{"compound": "calcite-type vanadium borate", "method": "HSE06+D3", "net spin moment [μB per atom]": 0.40, "observed": "net moment 0.362 μB/atom (from static magnetisation)"}
{"compound": "K2Mn(SO4)2·2H2O", "space_group": "No. 2", "method": "HSEsol", "remark": "in its own antiferromagnetic order", "net spin moment [μB per atom]": 0.00}
{"compound": "CuAs2O4", "space_group": "P42/mbc", "method": "BLYP", "remark": "it relaxed far from the starting structure; in its own antiferromagnetic order", "net spin moment [μB per atom]": 0.00, "observed": "net moment 0.15 μB/atom (at 1.85 K, by SQUID magnetometry, on randomly oriented crystals)"}
{"compound": "B2 HfCo", "method": "vdW-DF-cx", "net spin moment [μB per atom]": 0.14}